First-principles data

Tersoff (force field) run on monoclinic CSi₉ (space group No. 8), -1.2% uniaxial strain parallel to [001] finished: volume per atom = 17 Å3/atom
GGA-PBE run on monoclinic NbVW₂ (space group No. 8) finished: volume per atom = 16 Å3/atom
r²SCAN run on tetragonal BaCaTi₂O₆ (space group No. 123), under biaxial strain of +3% in the (110) plane finished: volume per atom = 13 Å3/atom
GGA-PBEsol run on tetragonal Sr₂NbSnO₆ (space group No. 83) finished: volume per atom = 13 Å3/atom
SevenNet-l3i5 (machine-learned potential) run on orthorhombic CsGaOSe (space group No. 25), at p = 1 GPa finished: volume per atom = 25 Å3/atom
PET-OMAD-S (machine-learned potential) run on B1 tantalum monocarbide, at p = 5 GPa finished: volume per atom = 11 Å3/atom [measured: TaC (Fm-3m) at ambient pressure: volume 11.04 Å³/atom (diffraction)]
SevenNet-l3i5 (machine-learned potential) run on orthorhombic WMoN₂ (space group No. 26) finished: volume per atom = 10 Å3/atom
GGA-PBEsol run on TaW6Mo (space group P2/m), +1% biaxial strain in the (001) plane finished: volume per atom = 16 Å3/atom
GGA-PBE run on orthorhombic Mn₂AlC₂ (space group No. 65) finished: volume per atom = 9 Å3/atom
r²SCAN+D3(BJ)-ATM run on orthorhombic Zr₃Ge₃N₈ (space group No. 44) finished: volume per atom = 12 Å3/atom
GGA-PBE run on alpha-titanium (space group No. 194) finished: volume per atom = 17 Å3/atom [measured: volume 17.64 Å³/atom (diffraction)]
PBE+D3(BJ) run on trigonal Au₂AgIn₂ (space group No. 156), under biaxial strain of +4.5% in the (0001) plane finished: volume per atom = 20 Å3/atom